## VCu2Al [Fm-3m]
LDA (VWN) results
magnetization M: 0.30 μB/atom

## MnNi₂Ga [#225]
DFT (r2SCAN) results
near-Fermi-level density of states (DOS, window half-width ≈ 0.2 eV): 0.703 states/eV per atom
avg. Fermi velocity v_F: 4.130 10⁵ m/s
spin polarization ratio near the Fermi energy: -50.37 %
largest local magnetic moment (spin contribution): 3.753 μ_B
measured: ordered moment 2.74 μB (L2_1, for Mn, extrapolated to 0 K by fit, polarised neutron scattering)

## B1 cadmium(II) sulfide, +3% axial strain in the [001] direction
PET-OMAD-S (machine-learned potential) results
lowest zone-center optical phonon frequency (negative if imaginary): 71.23 cm⁻¹

## Pb₂CdO₂I₂ [#12]
r2SCAN+rVV10 results
hole effective mass m_h* harmonically averaged over directions: 1.074 m0
ω_max(Γ) of the simulation cell: 427.2 cm⁻¹

## AlPSe₃ [#12]
MACE-MPA-0+D3(BJ) (machine-learned potential) results
lowest zone-center optical phonon frequency (negative if imaginary): 37.80 cm⁻¹

## CaRh2P2 [I4/mmm]
DFT-PBEsol results
density: 6.682 g/cm3
average nearest-neighbor distance ⟨d_NN⟩: 2.450 Å
a-axis lattice constant: 3.981 Å
unit-cell parameter c: 9.653 Å
mean bond length between the Ca site and its 20 nearest neighbours: 3.232 Å
measured: a = 4.018, c = 9.655 Å (ThCr2Si2-type collapsed tetragonal, single crystal, X-ray diffraction)

## Mg₂LaZn₂ [#139]
DFT (r2SCAN) results
formation energy: -0.26 eV/atom

## Ti₃RuRh₂ [#123]
PET-OMat-S (machine-learned potential) results
lowest zone-center optical phonon frequency (negative if imaginary): 91.41 cm⁻¹